Calculated properties

When trigonal Br$_{6}$GePbSn (P312) is calculated with vdW-DF3-opt1, the formation energy is -1.00 eV per atom.
We ran WC on a Ga$_\text{Sn}$ center in hexagonal SnTi$_{3}$ (1/6 substitution) (remark: doubtful: it includes the strain energy of another functional's geometry) and found that its energy of substitution is 0.10 eV.
When trigonal CdO$_{6}$TeTi (P312) is calculated with HSEsol, the computed minimum direct band gap is 4.293 eV.
We ran optB88-vdW on a neutral lithium interstitial defect in CaN₂Sn (R-3m) (simulation box of 28 atoms) and found that its computed largest energy gap near the Fermi level is 1.671 eV and its computed E$_{gap}$ (HOMO-LUMO) is 0.000 eV. In the lab, undoped CaN2Sn (R-3m) shows a band gap of 2.3 eV (UV-vis diffuse reflectance).
We ran DFT-HSE06 on a Sc$_\text{Zr}$ center (site 1 of 2) in a sheet of Zr$_{4}$SnSe$_{10}$ (zirconium tin selenide) (12.5% Sc substitution) and found that its computed largest energy gap near the Fermi level is 0.937 eV and its computed E$_{gap}$ (HOMO-LUMO) is 0.000 eV.
When cubic Mg$_{3}$BeTe$_{4}$ (magnesium beryllium telluride) (P$\bar{4}$3m) is calculated with r2SCAN+rVV10 (remark: doubtful), the CBM effective mass is 0.33 m₀.
We ran DFT-r2SCAN on a Cl$_\text{Se}$ center (next to 3 K, 2 Sr and 1 Th) in monoclinic K$_{2}$SrThSe$_{4}$ (potassium strontium thorium selenide) (P2/m) (1/16 substitution) and found that its unit-cell parameter a is 7.674 Å, its lattice parameter b is 4.385 Å, its cell parameter along the c axis is 8.020 Å, its ⟨d⟩ from the doped site to its 6 NNs is 3.257 Å and its change in cell volume per atom is -0.780 %.
We ran DFT-PBEsol on a H$_\text{i}^{0}$ center in tetragonal ordered Hf$_{0.8}$Zr$_{0.2}$C (I4/mmm) (50-atom supercell, referenced to the pure elements) and found that its E$_{form}$ is 0.67 eV.
When triclinic Cs$_{4}$IrOS$_{3}$ (P1) is calculated with DFT-HSE06 (remark: not the ground state), the computed band gap E$_{g}$ is 1.08 eV.
We ran SevenNet-0 (machine-learned potential) on monoclinic C$_{2}$OSc$_{8}$ (C2/m) and found that its lowest zone-center optical phonon frequency (negative if imaginary) is 110.8 cm^-1.
We ran MACE-MPA-0 (machine-learned potential) on a Va$_\text{Pd}^{0}$ center (8-fold site) in trigonal Sr$_{3}$Pd$_{4}$Bi$_{2}$Sb$_{2}$ (strontium palladium bismuth antimonide) (P$\bar{3}$m1) (44-atom supercell, referenced to the pure elements) and found that its E$_{form}$ is 0.36 eV.
We ran DD-r2SCANH on orthorhombic Al$_{2}$BGa$_{2}$N$_{5}$ (Imm2) and found that its computed largest energy gap near the Fermi level is 5.015 eV and its computed E$_{gap}$ (HOMO-LUMO) is 5.015 eV.